Q: What does r2SCAN give for orthorhombic Cu4MnHoP3 (Pnma, orthorhombic)?
A: The Ho 5d partial density of states at the Fermi level per eV per Ho atom is 0.087, the Mn 3d partial density of states at the Fermi level per eV per Mn atom is 0.062, the Cu 3d partial density of states at the Fermi level per eV per Cu atom is 0.018 and the P 3p partial density of states at the Fermi level per eV per P atom is 0.049.

Task: estimate the HSE06 result for rhombohedral PuAgCl6 (R-3, rhombohedral).
Answer: calculated electronic band gap 1.0 eV

Task: estimate the r2SCAN result for orthorhombic NiZr2N (Cmcm, orthorhombic).
Answer: EFG tensor eigenvalue Vzz for Ni -8.93 ×10²¹ V/m², ηQ(Ni) 0.68, Ni NQCC (absolute value) 35.0 MHz, highest-frequency Ni NQR line 18.8 MHz, EFG tensor eigenvalue Vzz for N -2.21 ×10²¹ V/m² and ηQ(N) 0.11

Q: What does r2SCAN give for trigonal Au6Sr3Ge2Si (P-3m1, trigonal)?
A: The Im ε_inter at ħω = 0.5 eV is 14, the Im ε_inter at ħω = 0.75 eV is 12, the Im ε_inter at ħω = 1 eV is 14, the Im ε_inter at ħω = 1.25 eV is 14, the Im ε_inter at ħω = 1.5 eV is 16 and the Im ε_inter at ħω = 2 eV is 18.

Task: estimate the r2SCAN result for cubic Os4Zr11 (Fm-3m, cubic).
Answer: net spin magnetisation including spin-orbit coupling 0.12 μB per formula unit

Task: estimate the HSE06 result for rhombohedral HfNp3Na3S8 (R-3m, rhombohedral).
Answer: calculated electronic band gap 1.1 eV

Q: What does r2SCAN give for La2Pd4AuSi3 (P-4m2)?
A: The number of 5d electrons per gold atom in filled states is 9.6, the mean energy of the filled gold 5d states measured from the Fermi level is -4.80 eV, the number of 3p electrons per silicon atom in filled states is 2.8 and the mean energy of the filled silicon 3p states measured from the Fermi level is -3.15 eV.

Q: What does r2SCAN+rVV10 give for monoclinic C12H12B2F4N4O (P2_1, monoclinic)?
A: The shortest H–N bond length is 1.01 angstrom, the shortest C–H bond length is 1.08 angstrom, the shortest C–O bond length is 1.30 angstrom, the shortest C–N bond length is 1.31 angstrom, the shortest B–F bond length is 1.37 angstrom and the smallest carbon–carbon separation d_min is 1.38 angstrom.

Task: estimate the r2SCAN result for triclinic Ho2(C2O4)(HPO3)2·4H2O (P-1, triclinic).
Answer: average volume per atom 10 A^3/atom
Measurements on it find a volume of 10.48 Å³/atom (296 K, diffraction).

Q: What does r2SCAN give for monoclinic Fe2CrAs6 (P2/m, monoclinic)?
A: The largest spin magnetic moment in an atom-centered sphere is 2.48 μB.

Task: estimate the r2SCAN result for tetragonal AgRuSc4 (P4/mmm, tetragonal).
Answer: average Bader charge of Sc 0.97 e, average Bader charge of Ru -2.28 e and average Bader charge of Ag -1.61 e

Task: estimate the r2SCAN result for La4AgGeN (Cmcm).
Answer: reflectance at a wavelength of 450 nm 43 %, reflectance at a wavelength of 550 nm 44 %, reflectance at a wavelength of 633 nm 49 % and reflectance at a wavelength of 650 nm 50 %

Q: What does r2SCAN give for orthorhombic ZnPd6Ti5 (Immm, orthorhombic)?
A: The shortest Pd–Zn bond length is 2.67 angstrom, the shortest Ti–Pd bond length is 2.71 angstrom and the smallest titanium–titanium separation d_min is 2.78 angstrom.

Q: What does r2SCAN give for orthorhombic AcO2H2Cl (Pnma, orthorhombic)?
A: The E_hull is 0.0 meV/atom, the E_coh per atom is 4.87 eV/atom, the calculated density is 5.66 g/cm3 and the spin-orbit-corrected formation energy per atom is -2.337 eV/atom.

Q: What does r2SCAN+rVV10 give for monoclinic Rh2Ba6As (C2/m, monoclinic)?
A: The shortest Ba–Rh bond length is 2.91 angstrom and the shortest Ba–As bond length is 3.33 angstrom.

Q: What does r2SCAN give for ScNbW4 (F-43m)?
A: The formation enthalpy is 0.0 eV/atom.

Task: estimate the r2SCAN result for cubic PtCo4Ti (F-43m, cubic).
Answer: Drude plasma frequency 3.50 eV, root-mean-square Fermi velocity 2.32 ×10⁵ m/s, figure of merit ρ0λ 12.0 ×10⁻¹⁶ Ω m² and spin polarisation of the current 40 %

Q: What does r2SCAN+rVV10 give for As2Se2S (C2/m)?
A: The m*h,b is 0.27 m_0, the mh* (11° from c) is 0.81 m_0 and the mh at 11° to the (100) plane normal is 2.4 m_0.

Task: estimate the r2SCAN result for Co2VGa (Fm-3m).
Answer: number of 3d electrons per cobalt atom in filled states 7.9, mean energy of the filled cobalt 3d states measured from the Fermi level -2.26 eV, number of 3d electrons per vanadium atom in filled states 3.9, mean energy of the filled vanadium 3d states measured from the Fermi level -2.46 eV, number of 4s electrons per gallium atom in filled states 1.2 and mean energy of the filled gallium 4s states measured from the Fermi level -7.93 eV

Task: estimate the r2SCAN result for tetragonal CuRu2Hf3 (P4/mmm, tetragonal).
Answer: density of states at the Fermi level with spin-orbit coupling 0.49 per eV per atom and cohesive energy Ec including the spin-orbit interaction 6.30 eV/atom

Q: What does r2SCAN give for monoclinic Tl4UO11C3 (C2/c, monoclinic)?
A: The average volume per atom is 17 A^3/atom.

Q: What does r2SCAN+rVV10 give for monoclinic Bi5In4 (C2/m, monoclinic)?
A: The σ_abs/V for a small spherical nanoparticle in water at λ = 400–700 nm is 5.0 μm²/μm³ and the σ_abs/V for a small spherical nanoparticle in water at λ = 700–1350 nm is 1.1 μm²/μm³.

Task: estimate the r2SCAN result for orthorhombic Ta3Cu2S6 (Cmc2_1, orthorhombic).
Answer: number of 3d electrons per copper atom in filled states 9.7, mean energy of the filled copper 3d states measured from the Fermi level -2.69 eV, number of 5d electrons per tantalum atom in filled states 4.0, number of 3p electrons per sulfur atom in filled states 4.6 and mean energy of the filled sulfur 3p states measured from the Fermi level -4.47 eV

Q: What does r2SCAN give for tetragonal Sn2MgScLa (I-4m2, tetragonal)?
A: The real permittivity ε′ at 633 nm is 5.1 and the imaginary dielectric function ε2(633 nm) is 16.

Task: estimate the r2SCAN+rVV10 result for orthorhombic RbLiN2H4 (Pnma, orthorhombic).
Answer: B/G ratio 1.78, longitudinal sound velocity 4.15 km s⁻¹, transverse acoustic velocity 2.35 km s⁻¹, Debye sound velocity vD 2.62 km s⁻¹, θD 359 K and theoretical minimum κL 1.0 W/m-K

Task: estimate the r2SCAN result for BaOs(PO4)2 (C2/m).
Answer: shortest P–O bond length 1.51 angstrom, shortest Os–O bond length 1.96 angstrom and shortest Ba–O bond length 2.78 angstrom

Task: estimate the r2SCAN result for tetragonal Zr4Sc5 (I4/mmm, tetragonal).
Answer: formation enthalpy 0.1 eV/atom

Q: What does r2SCAN give for Sc3RhGa3Sn2 (P-62m)?
A: The G-modulus is 53.1 GPa, the modulus of elasticity is 133 GPa, the Poisson's ratio (μ) is 0.25, the calculated density is 6.50 g/cm3, the bulk modulus (K) is 88.8 GPa and the elastic anisotropy (universal index) is 0.26.

Task: estimate the r2SCAN result for tetragonal Au4AgSr2Ge3 (P-4m2, tetragonal) (remark: metallic, and in good metals electrons carry most of the heat).
Answer: B/G ratio 4.13, longitudinal sound velocity 3.29 km s⁻¹, transverse acoustic velocity 1.41 km s⁻¹, Debye sound velocity vD 1.59 km s⁻¹, θD 170 K and theoretical minimum κL 0.44 W/m-K

Task: estimate the r2SCAN result for orthorhombic MoScGe (Pnma, orthorhombic).
Answer: Im ε_inter at ħω = 0.5 eV 31, Im ε_inter at ħω = 0.75 eV 24, Im ε_inter at ħω = 1 eV 28, Im ε_inter at ħω = 1.25 eV 26, Im ε_inter at ħω = 1.5 eV 22 and Im ε_inter at ħω = 2 eV 23

Q: What does r2SCAN with spin–orbit coupling give for orthorhombic ZnSeO4 (Cmcm, orthorhombic)?
A: The r²SCAN bandgap including SOC is 2.88 eV.

Q: What does r2SCAN give for orthorhombic Ga8In3Ba3 (Immm, orthorhombic)?
A: The σ_abs/V for a small spherical nanoparticle in water at λ = 400–700 nm is 13 μm²/μm³ and the σ_abs/V for a small spherical nanoparticle in water at λ = 700–1350 nm is 4.3 μm²/μm³.